Calculated properties

compound & symmetry & system & functional & volume per atom [Å^3/atom] & lab value \\
\hline
zinc-blende GaAs & F-43m & -1.5% biaxial strain in the (001) plane & PBE+D4 & 22.4 & unstrained GaAs (F-43m): volume = 22.59 Å³/atom (diffraction) \\